Simulation summary

With r²SCAN, of the electrons alone, we obtain for Ga₂S₃ (space group R3̄m) an optical birefringence of 0.366 and a n of 2.894. As measured, Ga2S3 (β, monoclinic, Cc) has a size of the birefringence of 0.0239 (single crystal).
Calculations on Pb₃Zr₅S (space group P6₃/mcm) with r²SCAN with the coupling to phonons yield a r2SCAN Sommerfeld coefficient of 10.95 mJ/(mol K²).
With r2SCAN, we obtain for BiBaCs (space group Pnma) (element: Ba) a minimum frequency of the Γ-point optical and cell-doubling zone-boundary phonons (r2SCAN) of 18 cm^-1.
Calculations on RhGaO₃ (space group R3m) (temperature: 300) with r2SCAN yield a LTC in the direction of easiest heat flow at room temperature from the phonon Boltzmann equation at the r2SCAN level of 78.30 W/m·K, a r2SCAN-BTE orientationally averaged lattice thermal conductivity at room temperature in the isotopically pure limit of 66.13 W/m·K, a r2SCAN BTE 4ph share of heat-carrying phonon scattering at room temperature of 5 % and a phonon mean free path at which the normalized cumulative κ_L reaches 0.5 (BTE with r2SCAN, T = 300 K) of 140.7 nm.
With r2SCAN, we obtain for ThCr2Si2-type Ir₂LaSi₂ an ω_max(Γ) without LO-TO splitting of 407 cm^-1, a lowest optical phonon frequency of 115 cm^-1 and an in-phase vibration frequency of La and its periodic replicas of 115 cm^-1.
Calculations on ThPbTe (space group P4/nmm) with r²SCAN+rVV10 yield an E_form of -1.04 eV per atom.
Calculations on CaCrO4 (space group I41/amd) with r2SCAN yield an electronic contribution to the dielectric constant of 3.41, a lowest optical phonon frequency of 59 cm^-1, a highest zone-centre phonon wavenumber with the longitudinal-optical (LO) correction of 1025 cm^-1 and a spectral width with ε′ < 0 between 770 and 1250 cm⁻¹ of 64 cm^-1.
Calculations on HgSrGeSe₄ (space group Ama2) with r²SCAN+rVV10 yield a V/N of 27.8 Å³ per atom. Experimentally, it has a volume of 27.61 Å³/atom (293 K, diffraction).
With r2SCAN, we obtain for ZrHfSe₃ (space group C2/m) an α_sol (flat surface) of 55 %, a localized surface plasmon resonance quality factor −ε_1/ε_2 at 633 nm of 0.00, a reflectance at 633 nm of 30 % and a luminous transmittance T_lum at a film thickness of 10 nm of 65 %.
With r²SCAN, of the electrons alone, at long wavelengths, we obtain for KAuI₄O₁₂ (space group C2) a n of 2.003 and an optical birefringence of 0.308.
With r2SCAN, we obtain for β-Mg₃As₂ an E_form of -0.76 eV per atom. Experimentally, Mg3As2 (cubic, Ia-3) has a formation enthalpy of -421 kJ/mol.
Calculations on CdMgGeSe₄ (space group Pnma) with r2SCAN yield a mass density of 4.96 g/cm^3, an E_hull (compound itself excluded from the hull) of 16 meV per atom and a cohesive energy per atom of 3.16 eV per atom.
With rev-vdW-DF2, we obtain for WTi₂S₈ (space group Pm) a V/N of 18.8 Å³ per atom.
With r²SCAN+rVV10, we obtain for LaKS₂ (space group P6₃/mmc) a static relative permittivity of 11.5.
With HSE06, we obtain for Li₂SiAs₂ (space group I4̄2d) a computed band gap of 1.91 eV.
With r²SCAN+rVV10, we obtain for zincblende MgSe a V/N of 26.0 Å³ per atom.
Calculations on Au₂La (space group I4/mmm) with r²SCAN+rVV10 yield a mass density of 12.59 g/cm^3, an E_hull (compound itself excluded from the hull) of 47 meV per atom, a cohesive energy per atom of 4.76 eV per atom and a density of states at the Fermi energy of 0.49 per eV per atom.
With HSE06, we obtain for WRb₂O₄ (space group C2/m) a computed direct gap E_g^dir of 6.31 eV.
Calculations on Cs2Li2ZrTe4 (space group C2/m) with r2SCAN yield a V/N of 33.9 Å³ per atom.
Calculations on CeNaBr₅ (space group I4̄) with r²SCAN+rVV10 yield a mass density of 3.87 g/cm^3 and a cohesive energy per atom of 3.54 eV per atom.
With r²SCAN+rVV10, we obtain for Na₄O₃ (space group P2/m) a mass density of 2.31 g/cm^3, an E_hull (compound itself excluded from the hull) of 52 meV per atom and a cohesive energy per atom of 3.11 eV per atom.
With r2SCAN, we obtain for Pb₃SnC₄O₁₂ (space group R3m) a mass density of 6.14 g/cm^3, an E_hull (compound itself excluded from the hull) of 60 meV per atom and a cohesive energy per atom of 5.26 eV per atom.
With r2SCAN, we obtain for InMgP₈ (space group P1̄) an E_form of -0.20 eV per atom.
Calculations on Pb2TeI2 (space group P-3m1) with vdW-DF3-opt2 yield a V/N of 39.1 Å³ per atom.